Calculations on orthorhombic ordered Mg0.5Zn0.5S (space group #33) (temperature: 300) with Boltzmann equation in r2SCAN yield a mean lattice thermal conductivity at 300 K by the Boltzmann equation in r2SCAN of 12.60 W/(m K), a lattice thermal conductivity in its worst direction at 300 K by the Boltzmann equation in r2SCAN of 11.70 W/(m K), a ratio of the best direction's lattice thermal conductivity to the worst's at 300 K by the Boltzmann equation in r2SCAN of 1.18, a mean width of the phonons, as a share of their frequency, in r2SCAN at 300 K of 1.0 % and a share of the lattice thermal conductivity that is tunnelling between modes at 300 K by the Boltzmann equation in r2SCAN of 1.34 %. Calculations on AgAlTe2 (space group I-42d) (temperature: 300) with Boltzmann equation in r2SCAN yield a mean lattice thermal conductivity at 300 K by the Boltzmann equation in r2SCAN of 1.64 W/(m K), a lattice thermal conductivity in its worst direction at 300 K by the Boltzmann equation in r2SCAN of 1.58 W/(m K), a ratio of the best direction's lattice thermal conductivity to the worst's at 300 K by the Boltzmann equation in r2SCAN of 1.06, a mean width of the phonons, as a share of their frequency, at 300 K by the Boltzmann equation in r2SCAN of 2.50 % and a share of the lattice thermal conductivity that is tunnelling between modes at 300 K by the Boltzmann equation in r2SCAN of 5.00 %. Calculations on YSc2N3 (space group P-3m1) (temperature: 300, grain: 1) with Boltzmann equation in r2SCAN yield a mean lattice thermal conductivity at 300 K by the Boltzmann equation in r2SCAN of 15.88 W/(m K), a lattice thermal conductivity in its worst direction at 300 K by the Boltzmann equation in r2SCAN of 14.87 W/(m K), a ratio of the best direction's lattice thermal conductivity to the worst's at 300 K by the Boltzmann equation in r2SCAN of 1.10, a mean width of the phonons, as a share of their frequency, at 300 K by the Boltzmann equation in r2SCAN of 1.70 %, a share of the lattice thermal conductivity that is tunnelling between modes at 300 K by the Boltzmann equation in r2SCAN of 2.65 % and a mean lattice thermal conductivity in grains of 1 nm at 300 K by the Boltzmann equation in r2SCAN of 1.93 W/(m K). With Boltzmann equation in r2SCAN+rVV10, we obtain for tetragonal BaZnCl4 (space group #88) (temperature: 300) a mean lattice thermal conductivity at 300 K by the Boltzmann equation in r2SCAN of 0.99 W/(m K), a lattice thermal conductivity in r2SCAN with dispersion forces at 300 K in the worst direction of 0.84 W/(m K), a ratio of the lattice thermal conductivity in r2SCAN with dispersion forces at 300 K in the best direction to that in the worst of 1.28, a mean width of the phonons, as a share of their frequency, in r2SCAN with dispersion forces at 300 K of 4.6 % and a share of the lattice thermal conductivity that is tunnelling between modes at 300 K by the Boltzmann equation in r2SCAN of 20.00 %. Calculations on monoclinic Y2ZrO5 (space group #14) (temperature: 300) with Boltzmann equation in r2SCAN yield a mean lattice thermal conductivity at 300 K by the Boltzmann equation in r2SCAN of 1.73 W/(m K), a lattice thermal conductivity in its worst direction at 300 K by the Boltzmann equation in r2SCAN of 1.49 W/(m K), a ratio of the best direction's lattice thermal conductivity to the worst's at 300 K by the Boltzmann equation in r2SCAN of 1.33, a mean width of the phonons, as a share of their frequency, in r2SCAN at 300 K of 7.3 % and a share of the lattice thermal conductivity that is tunnelling between modes at 300 K by the Boltzmann equation in r2SCAN of 47.06 %. Calculations on orthorhombic AgZnGaTe3 (space group #20) (temperature: 300) with Boltzmann equation in r2SCAN yield a mean lattice thermal conductivity at 300 K by the Boltzmann equation in r2SCAN of 2.83 W/(m K), a lattice thermal conductivity in its worst direction at 300 K by the Boltzmann equation in r2SCAN of 2.42 W/(m K), a ratio of the best direction's lattice thermal conductivity to the worst's at 300 K by the Boltzmann equation in r2SCAN of 1.28, a mean width of the phonons, as a share of their frequency, in r2SCAN at 300 K of 2.0 % and a share of the lattice thermal conductivity that is tunnelling between modes in r2SCAN at 300 K of 3.90 %. Calculations on orthorhombic AgZnInTe3 (space group #20) (temperature: 300) with Boltzmann equation in r2SCAN+rVV10 yield a mean lattice thermal conductivity at 300 K by the Boltzmann equation in r2SCAN of 2.08 W/(m K), a lattice thermal conductivity in its worst direction at 300 K by the Boltzmann equation in r2SCAN of 1.59 W/(m K), a ratio of the best direction's lattice thermal conductivity to the worst's at 300 K by the Boltzmann equation in r2SCAN of 1.46, a mean width of the phonons, as a share of their frequency, at 300 K by the Boltzmann equation in r2SCAN of 2.52 % and a share of the lattice thermal conductivity that is tunnelling between modes at 300 K by the Boltzmann equation in r2SCAN of 5.02 %. Calculations on orthorhombic Gd3GaO (space group #62) (temperature: 300) with Boltzmann equation in r2SCAN (remark: without scattering by electrons or spins; metallic, and in good metals electrons carry most of the heat; the lattice part leaves out scattering by electrons, so may be too high) yield a mean lattice thermal conductivity at 300 K by the Boltzmann equation in r2SCAN of 2.10 W/(m K), a lattice thermal conductivity in r2SCAN at 300 K in the worst direction of 1.87 W/(m K) and a ratio of the best direction's lattice thermal conductivity to the worst's at 300 K by the Boltzmann equation in r2SCAN of 1.28. With Boltzmann equation in r2SCAN, we obtain for GaAl4Sb5 (space group I-4) (temperature: 300) a mean lattice thermal conductivity at 300 K by the Boltzmann equation in r2SCAN of 40.27 W/(m K), a lattice thermal conductivity in r2SCAN at 300 K in the worst direction of 39.27 W/(m K), a ratio of the lattice thermal conductivity in r2SCAN at 300 K in the best direction to that in the worst of 1.04, a mean width of the phonons, as a share of their frequency, in r2SCAN at 300 K of 0.3 % and a share of the lattice thermal conductivity that is tunnelling between modes at 300 K by the Boltzmann equation in r2SCAN of 0.21 %. With Boltzmann equation in r2SCAN+rVV10, we obtain for tetragonal AgCu2AsTe4 (space group #82) (temperature: 300) (remark: without scattering by electrons; metallic, and in good metals electrons carry most of the heat; the lattice part leaves out scattering by electrons, so may be too high) a mean lattice thermal conductivity at 300 K by the Boltzmann equation in r2SCAN of 2.10 W/(m K), a lattice thermal conductivity in its worst direction at 300 K by the Boltzmann equation in r2SCAN of 1.84 W/(m K) and a ratio of the best direction's lattice thermal conductivity to the worst's at 300 K by the Boltzmann equation in r2SCAN of 1.21. With Boltzmann equation in r2SCAN, we obtain for inverse Heusler Fe2CoSi (space group #216) (temperature: 300) (remark: without scattering by electrons or spins; metallic, and in good metals electrons carry most of the heat; the lattice part leaves out scattering by electrons, so may be too high) a mean lattice thermal conductivity at 300 K by the Boltzmann equation in r2SCAN of 31.61 W/(m K), a lattice thermal conductivity in its worst direction at 300 K by the Boltzmann equation in r2SCAN of 31.61 W/(m K) and a ratio of the best direction's lattice thermal conductivity to the worst's at 300 K by the Boltzmann equation in r2SCAN of 1.00. With Boltzmann equation in r2SCAN+rVV10, we obtain for orthorhombic MgZn2Se3 (space group #36) (temperature: 300) a mean lattice thermal conductivity at 300 K by the Boltzmann equation in r2SCAN of 11.88 W/(m K), a lattice thermal conductivity in its worst direction at 300 K by the Boltzmann equation in r2SCAN of 11.07 W/(m K), a ratio of the best direction's lattice thermal conductivity to the worst's at 300 K by the Boltzmann equation in r2SCAN of 1.16, a mean width of the phonons, as a share of their frequency, at 300 K by the Boltzmann equation in r2SCAN of 0.94 % and a share of the lattice thermal conductivity that is tunnelling between modes at 300 K by the Boltzmann equation in r2SCAN of 1.06 %. As measured, MgZn2Se3 (alloy, P63mc) has a thermal conductivity of 2.287 W/(m K) (295 K, photopyroelectric calorimetry).